First-principles data

Crystal & Symmetry & System & experiment & Functional & Remark & Result \\
\hline
CuAgS & C2/m & - & - & rVV10 & doubtful: the cell and its end members may not have kept one structure & ΔE_mix vs. C2/m Cu2S and C2/m Ag2S 9.623 meV atom⁻¹ \\
PdCuSi2 & P4/mmm & - & - & HSE & doubtful: it includes the strain energy of another functional's geometry & E_f -0.04 eV atom⁻¹ \\
WTi3 & Cmmm & - & - & HSE & - & N(E) within ~0.2 eV of EF 1.271 states/eV per atom; mean carrier speed at the Fermi energy 2.850 10⁵ m/s \\
GeSiC2 & P-6m2 & pressurized to 6 GPa & - & GFN1-xTB (tight binding) & - & volume per atom 14.8 Å^3/atom \\
BaIn5 & P6/mmm & - & - & PET-OMat-S (machine-learned potential) & - & lowest Γ-point phonon frequency excluding acoustic modes (imaginary reported as negative) 38.90 cm⁻¹ \\
Ru3Al5 & Amm2 & - & - & HSE & - & E_f -0.51 eV atom⁻¹ \\
TiMn2O6 & P-31m & - & - & GGA-PBEsol & not the ground state & lowest Γ-point phonon frequency excluding acoustic modes (imaginary reported as negative) 221.4 cm⁻¹ \\
ZnCdO2 & P4/mmm & +3.6% uniaxial strain along [001] & - & vdW-DF2 & - & volume per atom 13.1 Å^3/atom \\
AlBAsSb & Pmm2 & +1.5% strain applied along the [001] axis & - & HSE & - & N(E) within ~0.2 eV of EF 0.012 states/eV per atom \\
Rb2Ag2SeTe & P-6m2 & - & - & GGA-PBEsol & - & stiffness matrix element C44 12.36 GPa; Poisson's ratio (Voigt–Reuss–Hill average) 0.272; longitudinal sound velocity vl (polycrystalline) 3.071 km/s; polycrystalline transverse sound velocity 1.718 km/s; θD^el 181.1 K \\
MgHg2Zn2Se5 & Imm2 & - & - & r²SCAN & - & E_f -0.71 eV atom⁻¹ \\
CuNiGe3O8 & Cm & -2.25% equibiaxial strain in (100), other strain components zero & - & HISS & - & magnetic moment 0.23 μ_B/atom \\
GaAlPSb & Pmc2_1 & constrained to the GaAlAsSb lattice & - & HSE & - & theoretical lowest direct bandgap 0.804 eV \\
4H hexagonal Ag & - & - & - & HSE & - & lowest Γ-point phonon frequency excluding acoustic modes (imaginary reported as negative) 44.34 cm⁻¹ \\
La2NiZnSi2 & Pmm2 & - & - & HSE & - & N(E) within ~0.2 eV of EF 0.464 states/eV per atom \\
Ca2LuS3 & P-3m1 & - & - & SCAN+rVV10 & - & E_f -2.37 eV atom⁻¹ \\
Nb4TiCN4 & P-6m2 & - & Nb4TiCN4 (alloy, Fm-3m): Poisson's ratio 0.24 (sound velocity) & GGA-PBEsol & - & stiffness matrix element C33 803.4 GPa; stiffness matrix element C44 156.7 GPa; Poisson's ratio (Voigt–Reuss–Hill average) 0.246; longitudinal sound velocity vl (polycrystalline) 8.592 km/s; polycrystalline transverse sound velocity 4.989 km/s; θD^el 751.4 K \\
WZnAl2 & I-4m2 & pressurized to 5 GPa & - & r²SCAN & - & volume change -2.884 % \\
Li2Pd3Zn & P4/mmm & - & - & r²SCAN & - & ρ 8.300 g/cm3; average nearest-neighbor distance 2.576 angstrom; a-axis lattice constant 2.988 angstrom; lattice parameter c 8.931 angstrom; ⟨dNN⟩ (Li site, 14-fold coordination) 2.749 angstrom \\
LaLuScCu3 & I4/mmm & - & - & HSE & - & N(E) within ~0.4 eV of EF 0.632 states/eV per atom \\
Au6TaNbS8 & P-4m2 & - & - & GGA-PBEsol & - & volume per atom 25.1 Å^3/atom \\
RbKMgH4 & I4mm & pressurized to 10 GPa & - & SCAN+rVV10 & - & volume per atom 12.6 Å^3/atom \\
CdBe3S3Se & Pmm2 & +3% strain applied along the [100] axis & - & DFT-LDA & - & theoretical lowest direct bandgap 2.361 eV \\
CsLi2F3 & Immm & - & - & evGW0@r²SCAN & - & theoretical electronic band gap 11.41 eV \\